First-principles data

WTaNbAl<sub>9</sub> (Fmm2) was studied in MACE-MPA-0 (machine-learned potential), where its atomic volume equals 15.0 A^3/atom.
Ag<sub>2</sub>ZnSiS<sub>4</sub> (Pc) (+3% biaxial strain in the (010) plane) was studied in r2SCAN meta-GGA, where its cell length a equals 6.620 Å, its cell length b equals 6.333 Å, its cell parameter along the c axis equals 10.47 Å, its mass density equals 4.248 g/cc, its average nearest-neighbour interatomic distance equals 2.269 Å and its smallest first-neighbour distance of silver equals 2.532 Å. When unstrained Ag2ZnSiS4 (monoclinic, Pc) is measured, the density is 4.366 g/cm³ (calculated from X-ray cell).
Within HSE06 hybrid DFT, ScHfP<sub>2</sub> (C2/m) is found to have an atomic volume of 18.1 A^3/atom.
BaCaTe2 (R3m) was studied in PET-MAD-S 1.6 (machine-learned potential), where its mean κ<sub>lat</sub> (T = 300 K) equals 3.068 W/(m·K), its lattice contribution to the thermal conductivity normal to the c axis at room temperature equals 2.914 W/(m·K), its lattice thermal conductivity κ<sub>L</sub> along c at room temperature equals 3.377 W/(m·K) and its average κ<sub>L</sub> at room temperature (isotopically pure) equals 3.120 W/(m·K).
CsAlSi (P-6m2) (on the lattice of RbAlSi) was studied in r2SCAN meta-GGA, where its average nearest-neighbour interatomic distance equals 2.905 Å and its avg. NN distance at the Cs site (18 neighbors) equals 3.956 Å.
Hg<sub>3</sub>Zn<sub>5</sub>S<sub>5</sub>Se<sub>3</sub> (P3m1) (+1.2% biaxial strain in the (0001) plane) was studied in HSE06 hybrid DFT, where its calculated E<sub>g</sub> (direct) equals 0.827 eV, its E<sub>strain</sub> equals 2.266 meV/atom and its average of the two in-plane principal stresses (tension taken as positive) equals 1.278 GPa.
CrCu<sub>5</sub> (P4/mmm) (on the lattice of CrNi5) was studied in AM05, where its calculated band gap equals 0.00 eV.
Sc<sub>4</sub>AlIn<sub>3</sub>O<sub>12</sub> (P-1) was studied in HSE06 hybrid DFT, where its calculated band gap equals 4.97 eV.
Within r2SCAN meta-GGA, GeTe<sub>2</sub> (germanium ditelluride) (Pbcn) (+6.75% shear strain between [100] and [001]) is found to have an average nearest-neighbour interatomic distance of 2.847 Å, a smallest first-neighbour distance of germanium of 2.895 Å and a maximum first-shell Ge–neighbour separation r<sub>max</sub> of 3.196 Å.
Li<sub>2</sub>CdSiSe<sub>4</sub> (I-4) was studied in r2SCAN meta-GGA, where its m<sub>e</sub>* equals 0.29 mₑ.
Within r2SCAN meta-GGA, MgGdPtGe<sub>2</sub> (I-4m2) is found to have an electronic density of states near the Fermi level (within about 0.2 eV) of 0.219 states/eV per atom, a spin polarisation in the vicinity of the Fermi level of -16.74 % and a maximum local spin moment of 7.124 Bohr magnetons.
NaLiCdO<sub>2</sub> (P3m1) (+1.5% biaxial strain in the (11-20) plane) was studied in GGA-PBEsol (remark: doubtful), where its static dielectric constant ε<sub>0</sub> equals 11.4.
SnHfSiGeO<sub>7</sub> (P1) (-2.4% uniaxial strain along [001]) was studied in AK13, where its mean electronic dielectric constant ε<sub>∞</sub> equals 3.712 and its long-wavelength index of refraction (isotropic average) equals 1.927.
Al<sub>4</sub>Si<sub>4</sub>AsP<sub>3</sub> (Cm) was studied in r2SCAN meta-GGA, where its mean interatomic distance between phosphorus and its 4 nearest neighbouring atoms equals 2.364 Å and its mean interatomic distance between arsenic and its 4 nearest neighbouring atoms equals 2.429 Å.
MgGaAlSeS<sub>2</sub>Te (P1) (-1.6% biaxial strain in the (001) plane) was studied in r2SCAN meta-GGA, where its cell length a equals 5.584 Å, its cell length b equals 5.835 Å, its cell parameter along the c axis equals 6.628 Å, its mass density equals 3.679 g/cc, its average nearest-neighbour interatomic distance equals 2.365 Å and its smallest first-neighbour distance of sulfur equals 2.269 Å.
Rb<sub>2</sub>VF<sub>4</sub> (I4/mmm) was studied in DFT-LDA, where its maximum local spin moment equals 2.582 Bohr magnetons.
Within GGA-PBEsol, Mg2InNbO6 (R3) (remark: without LO-TO splitting) is found to have a maximum zone-center phonon frequency (no LO-TO splitting) of 737 cm^-1.
Within rVV10, ZrTi<sub>3</sub>Te<sub>8</sub> (R-3m) (-1.5% uniaxial strain along [1-100]) is found to have an electronic density of states near the Fermi level (within about 0.4 eV) of 0.516 states/eV per atom, an E<sub>strain</sub> of 1.055 meV/atom and a σ (uniaxial, tension positive) of -0.912 GPa.
Within r2SCAN meta-GGA, beta-Ga2Se3 (Cc) is found to have an atomic volume of 25.2 A^3/atom. Measurements on Ga2Se3 (Cc) find a volume of 24.56 Å³/atom (diffraction).
Within r2SCAN meta-GGA, Ru<sub>3</sub>CuAl<sub>4</sub> (P4/mmm) is found to have an electronic density of states near the Fermi level (within about 0.2 eV) of 0.329 states/eV per atom.
Within r²SCAN+rVV10, Mg<sub>3</sub>Mn<sub>3</sub>Se<sub>4</sub>Te<sub>2</sub> (P3m1) (remark: not the ground state) is found to have an atomic volume of 27.8 A^3/atom.
CoPdNi<sub>4</sub> (P3m1) (-1.2% uniaxial strain along [11-20]) was studied in HSE06 hybrid DFT (remark: doubtful: the cell isn't fully relaxed), where its atomic volume equals 12.5 A^3/atom.
Within GGA-PBEsol, Br<sub>4</sub>Cl<sub>2</sub>InLi<sub>2</sub>Rb (P-1) is found to have a bulk modulus of 14 GPa.
LaYAgMg (P4mm) was studied in GGA-PBEsol, where its lowest zone-center optical phonon frequency (negative if imaginary) equals 78.95 cm^-1, its 300 K lattice-scattering resistivity in the basal plane equals 55.51 micro-ohm cm, its ρ<sub>ph</sub>(300 K) along c equals 62.33 micro-ohm cm, its λ<sub>e</sub>-ph equals 0.357 and its electronic mean free path ℓ at room temperature equals 4.284 nm.